First-principles data

formula  space group  system  method  remark  result  measured
CGeSi  Imma  -  DFT-r2SCAN  doubtful: it includes the strain energy of another functional's geometry  E_form 0.71 eV per atom  -
WTi3Si4  Pm  -  PET-OMat-S (machine-learned potential)  without LO-TO splitting  highest-frequency Γ mode without LO–TO splitting 452 cm^-1  -
Ge2O6TiZr  P4/mmm  external pressure of 6 GPa  mBJ  -  calculated bandgap energy 2.15 eV  -
orthorhombic Ca3Mn2O7  Cmc2_1  uniaxially strained by +3% along [001], zero transverse strain  DFT-PBEsol  -  me* 1.38 m_0  -
rock-salt NbC  Fm-3m  -  optB88-vdW  -  DOS within ~0.2 eV of EF 0.377 states/eV per atom; avg. Fermi velocity vF 7.861 10⁵ m/s  -
CsScMo2O8  P-3m1  +0.5% uniaxial strain along [1-100]  DFT-PBE  doubtful  reciprocal of the direction-averaged inverse hole effective mass 3.561 m_0  -
CdSiNSb  P3m1  -0.75% uniaxial strain along [1-100]  MACE-MPA-0 (machine-learned potential)  -  volume 21.6 Å3/atom  -
Ir2NbTa  P4/mmm  (001) in-plane biaxial strain of -0.8%  DFT-r2SCAN  -  volume 15.7 Å3/atom  -
Al3GaSb4  Pmm2  -  SCAN  doubtful: it includes the strain energy of another functional's geometry  E_form 0.12 eV per atom  -
Al8Cu3Pt  C222  (001) in-plane biaxial strain of -1.5%  DFT-PBEsol  -  DOS within ~0.4 eV of EF 0.345 states/eV per atom; strain energy 4.640 meV/atom; average of the two in-plane principal stresses (tension taken as positive) -3.479 GPa  -
TeSe3  Fmmm  -  LAK  doubtful: it includes the strain energy of another functional's geometry  energy relative to the Cmmm ordering -14.68 meV/atom  -
Si2TiV  Cmmm  -  DFT (LDA)  doubtful: it includes the strain energy of another functional's geometry  E_form -0.46 eV per atom  -
Ni3Pt3Sn2  P-4m2  -  DFT-r2SCAN  doubtful  DOS within ~0.2 eV of EF 0.386 states/eV per atom  -
MoS4Zr  P-6m2  (0001) in-plane biaxial strain of +2%  rev-vdW-DF2  -  out-of-plane strain ε⊥ for the (0001) orientation -0.770 %  -
GaAs (gallium(III) arsenide)  -  -  PET-OMAD-S (machine-learned potential)  -  Hill shear modulus 37.52 GPa; aggregate Young's modulus Y (VRH) 94.08 GPa; elastic constant C11 97.15 GPa; elastic constant C12 46.94 GPa; elastic constant C44 49.13 GPa; VRH Poisson's ratio 0.254  shear modulus = 46.6 GPa, Young's modulus = 117 GPa, C11 = 118.8 GPa (single crystal, 293 K, ultrasonic), C12 = 53.2 GPa, C44 = 59.4 GPa (at room temperature, on a single crystal), Poisson's ratio = 0.24
GeSi4C5  Cm  at 8 GPa  PBE+D3(BJ)  doubtful  me* 0.30 m_0  -
MoTe4Zr  P-6m2  (0001)-plane biaxial strain: +4.5%, cell clamped out of plane  rev-vdW-DF2  -  nearest-neighbor distance averaged over all atoms 2.869 Å; smallest first-neighbour distance of molybdenum 2.817 Å; d_max from Mo to its first coordination shell 2.817 Å  -
AlGa3N4  P3m1  uniaxial strain ∥ [11-20]: -1.5%  DFT-PBEsol  -  cell length a 3.164 Å; c 10.31 Å; ρ_calc 5.483 g/cm^3; nearest-neighbor distance averaged over all atoms 1.919 Å; smallest first-neighbour distance of gallium 1.930 Å; d_max from Ga to its first coordination shell 1.958 Å  -
CdHgSSe  Pmm2  (001) in-plane biaxial strain of +3.6%  RPBE  -  volume 30.1 Å3/atom  -
BiNa3O4  Cmmm  (001)-plane biaxial strain: -2.4%, cell clamped out of plane  PET-OMat-S (machine-learned potential)  -  strain energy 6.721 meV/atom; average of the two in-plane principal stresses (tension taken as positive) -3.577 GPa  -
TiPtSSe3  P3m1  -  rev-vdW-DF2  -  calculated bandgap energy 0.00 eV  -
cubic potassium hexachlorostannate(IV)  Fm-3m  (001)-plane biaxial strain: +2.25%, cell clamped out of plane  DFT-PBE  -  strain energy 1.578 meV/atom; average of the two in-plane principal stresses (tension taken as positive) 0.497 GPa  -
InCuOTe  Pmm2  at 0.5 GPa  DFT-PBEsol  -  volume 20.2 Å3/atom  -
N2OTi2  Cmc2_1  -  DFT-r2SCAN  -  volume 16.4 Å3/atom  -
wurtzite GeSi  P6_3mc  (0001) in-plane biaxial strain of +2%  DFT (LDA)  without LO-TO splitting  highest-frequency Γ mode without LO–TO splitting 400 cm^-1  Si0.5Ge0.5 (diamond-type random alloy, Fd-3m): highest zone-centre phonon = 490 cm⁻¹ (film, 300 K, Raman scattering)
O6Ti3V  R3  -  MACE-MPA-0 (machine-learned potential)  -  B0 206 GPa  -
AuBr (gold monobromide)  I4_1/amd  external pressure of 6 GPa  DFT-PBE  -  me* 0.11 m_0  -
CdO3Ta  Pm-3m  -  vdW-DF  without LO-TO splitting  highest-frequency Γ mode without LO–TO splitting 509 cm^-1  -
pyrophanite (manganese(II) titanate)  -  uniaxial strain ∥ [0001]: -1%  PW91  -  maximum atom-resolved spin moment 4.208 Bohr magnetons  unstrained MnTiO3 (I, R-3): ordered moment = 4.55 μB (for Mn, neutron diffraction)
AsBrHg2  P3m1  keeping the Hg2AsCl lattice  DFT-PBE  -  DOS within ~0.2 eV of EF 0.143 states/eV per atom  -
AlIn3O6  R3  -  DFT-HSE06  -  calculated bandgap energy 3.10 eV  -
Sc2AlN3  Immm  -  GW (G₀W₀@PBE)  -  calculated smallest direct gap 2.749 eV  -